Simulation summary

CAM-B3LYP gives HfO2 in Pca21 (+0.5% uniaxial strain along [100]) a computed band-gap energy of 9.27 eV. Measurements on unstrained HfO2 (monoclinic, P21/c) find a band gap of 5.7 eV. optB88-vdW+U gives HfGeN₂O in No. 107 a computed band-gap energy of 0.00 eV. HISS gives Ti₂Cd in No. 194 a computed band-gap energy of 0.00 eV. HSE06+D3(BJ) predicts that dehydroxylated pyrophyllite (Al2Si4O11) in P-1 has a computed band-gap energy of 6.18 eV. r2SCAN+SOC predicts that HfPt₂Cu in No. 139 has a computed band-gap energy of 0.00 eV. M06-2X predicts that RbAu₃S₂ in No. 164 (in the RbAu₃Se₂ lattice) has a computed band-gap energy of 4.92 eV. PBEsol predicts that Fe₄PtNi in No. 65 has a computed band-gap energy of 0.00 eV. AM05 predicts that TiW2 in I4/mmm has a computed band-gap energy of 0.00 eV. HSE06 predicts that Na₂LiAg₂AuC₆ in No. 5 has a computed band-gap energy of 3.18 eV. PBEsol predicts that NiPt₅Fe₂ in No. 139 has a computed band-gap energy of 0.00 eV. HSE06 predicts that AuAg2Zn in C2/m has a computed band-gap energy of 0.00 eV. HSEsol predicts that Cu3AgCl4 in I-42m (+1.6% biaxial strain in the (001) plane) has a computed band-gap energy of 2.08 eV. r²SCAN predicts that BaTaN₃ in No. 63 has a computed band-gap energy of 0.40 eV. r²SCAN predicts that Mo₄Pt₃Cu in No. 35 (in the Mo₄Pt₃Ag lattice) has a computed band-gap energy of 0.00 eV. LDA predicts that WS₃ (tungsten trisulfide) in No. 129 has a computed band-gap energy of 0.00 eV. HISS predicts that IrInO₄ in No. 14 (remark: doubtful) has a computed band-gap energy of 1.28 eV. MS-PBEl gives Sr₂AgAu₃Al₆ in No. 187 a computed band-gap energy of 0.00 eV. HSE06 predicts that SnSi₅C₆ in No. 25 has a computed band-gap energy of 1.66 eV. HSE06 predicts that LaScSi in No. 129 has a computed band-gap energy of 0.00 eV. DD-RSH-CAM gives gamma-indium monoselenide a computed band-gap energy of 1.48 eV. In the lab, it shows a band gap of 1.26 eV (300 K, Photoluminescence). PBEsol gives Al₇P₅Sb₂ in No. 160 (remark: doubtful: the gap is so narrow that the bands may be crossed or inverted) a computed band-gap energy of 0.07 eV. B3LYP gives HfSiC₂ in No. 26 a computed band-gap energy of 1.48 eV. r²SCAN predicts that Sr₂Sc₃InO₈ in No. 8 (+2.25% equibiaxial strain in (100)) has a computed band-gap energy of 3.56 eV. HSE12 gives ScPtCuIn in No. 216 a computed band-gap energy of 0.00 eV.